Computed values

HLE17 predicts that SrCaTi2F10 (space group C2) has a magnetic moment of 0.14 μB/atom.
DFT-PBEsol gives Cd2MnS3 (space group P63mc) (in the unit cell of Cd2ZnS3) a magnetic moment of 0.83 μB/atom.
r2SCAN-L gives Co2NiCdN (space group P4/mmm) a magnetic moment of 0.56 μB/atom.
LDA+U predicts that Sr2LaFe3O9 (space group P-3m1) has a magnetic moment of 0.87 μB/atom.
DFT (r2SCAN) predicts that V3Fe5 (space group R32) (on the lattice of Mn3Fe5) (remark: doubtful: two programs disagree under PBEsol) has a magnetic moment of 0.80 μB/atom.
AM05+U+SOC gives Nd3BaN (space group Pm-3m) a magnetic moment of 1.92 μB/atom.
HSEsol gives Mn2AlB2 MAB phase (space group Cmmm) (remark: doubtful: the run may have ended in a false, metastable or unconverged electronic or spin state) a magnetic moment of 0.20 μB/atom.
Measurements on unstrained Fe2CoGe (F-43m) find a saturation moment per atom of 1.35 μB (polycrystal, 5 K, SQUID magnetometry at 5 T). BEEF-vdW predicts that Fe2CoGe (space group P4/mmm) (biaxially strained by +0.5% in the (100) plane) has a magnetic moment of 1.33 μB/atom.
BEEF-vdW predicts that VPbO2 (space group R-3m) has a magnetic moment of 0.45 μB/atom.
optB88-vdW gives Co4AlIn2Ge (space group Pmmm) (biaxially strained by +1.5% in the (001) plane) a magnetic moment of 0.24 μB/atom.
TM gives CoNi7 (space group Fm-3m) a magnetic moment of 0.77 μB/atom.
SCAN predicts that CoRh2Ni (space group I-4m2) (in the unit cell of CoRh2Pt) has a magnetic moment of 1.22 μB/atom.
mBEEF predicts that TiCo2Pt (space group P4/mmm) (biaxially strained by -0.75% in the (001) plane) (remark: doubtful) has a magnetic moment of 0.48 μB/atom.
PBEsol+SOC predicts that HfVBr6 (space group P-31m) has a magnetic moment of 0.00 μB/atom.
mBEEF gives TaFeNiAl (space group F-43m) (on the lattice of TaFeIrAl) a magnetic moment of 0.50 μB/atom.
PBEsol+SOC predicts that Fe5Ir (space group C2/m) has a magnetic moment of 2.22 μB/atom.